Computed values

We ran r²SCAN on zinc-blende SrO in F-43m and found that its shear modulus (Hill average) is 13.90 GPa, its Young's modulus (Hill average) is 38.96 GPa, its energy relative to the rocksalt structure is 212.0 meV/atom, its transverse speed of sound in a polycrystal is 1.882 km/s and its elastic Debye temperature is 226.7 K. In the lab, SrO (Fm-3m) shows a shear modulus of 58.7 GPa. In the lab, SrO (cubic, Fm-3m) shows a Young's modulus of 143 GPa (polycrystal, 293 K, isotropic average from single-crystal data). In the lab, SrO (phase not stated) shows a transverse speed of sound of 3.548 km/s (160 K, Hill average of single-crystal elastic constants). In the lab, SrO (rock salt, Fm-3m) shows a Debye temperature of 446 K (calorimetric, from very high temperature heat capacity).
When Ba2Au6SiGe in P4mm is calculated with SCAN, the calculated band gap is 0.00 eV.
We ran GGA-PBEsol on monoclinic WO3 in P2_1/c (shear strain of +3% between the [010] and [001] directions) and found that its mean electron effective mass is 0.39 electron masses. Measurements on unstrained WO3 (P21/c) find an electron mass of 0.9 m_e (298 K, approximate value).
When Pd2Si in P-62m is calculated with r²SCAN, the volume is 14.1 Å³ per atom. When it is measured, the volume is 13.94 Å³/atom (diffraction).